Simulation summary

compound; symmetry; system; method; remark; top zone-centre optical mode [cm⁻¹]; measured
InAl2Sb3; P3m1; +1% uniaxial strain along [0001]; PBEsol; without LO-TO splitting; 313; -
ordered Mg0.5Cd0.25Zn0.25S; Cm; -; MACE-MPA-0 (machine-learned potential); without LO-TO splitting; 333; -
NbAs; I41md; -; r2SCAN; without LO-TO splitting; 268; highest zone-centre phonon = 275 cm⁻¹ (body-centred tetragonal, non-centrosymmetric (C4v), single crystal, 300 K, Raman spectroscopy)
MgAg2; Cmcm; 8 GPa; EAM (force field); without LO-TO splitting; 351; -
cubic zirconium monocarbide; -; -; LDA; without LO-TO splitting; 449; zone-centre TO phonon = 13 THz (zone-centre optical mode, TO and LO not distinguished)
CaCdAsBr; Pmm2; -; PBE; without LO-TO splitting; 235; -
ScInGaN3; Imm2; biaxially strained by -2.4% in the (001) plane; PBEsol; without LO-TO splitting; 661; -
H2HfWO6; R-3; -; r2SCAN; without LO-TO splitting; 1315; -
MoSSe; P-6m2; biaxially strained by -1% in the (0001) plane; GFN1-xTB (tight binding); "doubtful: it relaxed to a cell whose proportions differ from the given one's by over 8%; without LO-TO splitting"; 396; MoSSe (P3m1): highest zone-centre phonon = 442 cm⁻¹ (film, 1 layer, 10 K, Raman)
stannic oxide; P3_221; -; MACE-MPA-0 (machine-learned potential); without LO-TO splitting; 664; SnO2 (rutile, P42/mnm): highest zone-centre phonon = 776 cm⁻¹ (single crystal, B2g, Raman)
ordered GeS1.5Se0.5; P3m1; -; MACE-MPA-0+D3(BJ) (machine-learned potential); without LO-TO splitting; 336; -
Li2MnO2; Immm; -; PBEsol; "not the ground state; doubtful: the run may have ended in a false, metastable or unconverged electronic or spin state; without LO-TO splitting"; 593; -
ordered Ga0.5Al0.5P; R3m; -; PBEsol; without LO-TO splitting; 438; -
NbMoS2Se2; P3m1; -; GFN1-xTB (tight binding); without LO-TO splitting; 355; -
La2O3; P6/mmm; started as P321; PBE; without LO-TO splitting; 554; La2O3 (P-3m1): highest zone-centre phonon = 408 cm⁻¹ (single crystal, Raman spectroscopy)
GaB2N3; Imm2; -; PBEsol; without LO-TO splitting; 951; -
rock-salt lithium hydride; -; +5.4% shear deformation between [110] and [001]; PBE; without LO-TO splitting; 591; unstrained LiH (Fm-3m): highest zone-centre phonon = 590.4 cm⁻¹ (zone-centre TO phonon)
CdPbS2; P3m1; in the CdHgS2 lattice; PET-OMat-S (machine-learned potential); without LO-TO splitting; 314; -
CuSnO2; P4mm; -; PBE+D3(BJ); without LO-TO splitting; 530; -
HfZrO4; P-4m2; +2.25% shear strain between [001] and [110]; PBEsol; without LO-TO splitting; 656; -
germanium monosulfide; -; free-standing 2D crystal, biaxial strain ε_∥ = +1.5%; SevenNet-0 (machine-learned potential); without LO-TO splitting; 231; -
MoS2; -; sheet, +1.5% uniaxial strain along a shortest lattice vector; PW91; without LO-TO splitting; 453; -
Ni5Co4Pd; P4/m; -; MACE-MPA-0 (machine-learned potential); without LO-TO splitting; 268; -
MnFeCo3Ni3; R-3m; -; MEAM (force field); without LO-TO splitting; 313; -